Calculated properties

## ordered Ta₀.₈Nb₀.₂C (P-6m2, no. 187), with the lattice vectors of Ta₄NbN₅
PBEsol results
calculated band gap: 0.00 eV

## 14H-SiC (P3m1), +1.6% biaxial strain in the (0001) plane
PBE0@PBE results
calculated band gap: 3.25 eV
measured: unstrained SiC (phase not stated): band gap 2.3 eV (298 K, one of two polymorphs)

## hexagonal GaP, ε_biax = +1.5% in the (0001) plane
HSE06@PBE results
calculated band gap: 1.75 eV
measured: GaP (P63mc): band gap 2.19 eV (nanostructure, film, 10 K, photoluminescence excitation)

## HfTeF2 (P4/mmm), -1% biaxial strain in the (001) plane
B3LYP results
calculated band gap: 0.81 eV

## HfSiC₂ (P3m1, no. 156), ordering with P3m1 symmetry, 12% of pairs unlike
HSE06@PBE results
calculated band gap: 1.47 eV

## TiZrPb₂O₆ (P4mm, no. 99)
HSE06 results
calculated band gap: 3.76 eV

## 4H-ZnS, +1.6% (10-10) biaxial strain, out-of-plane dimension fixed
HSE06@PBE results
calculated band gap: 3.24 eV
measured: unstrained ZnS (4H, P63mc): band gap 3.85 eV

## Mo2SSe2Te (P3m1), +1.5% biaxial strain in the (0001) plane, other dimensions held
LDA results
calculated band gap: 0.30 eV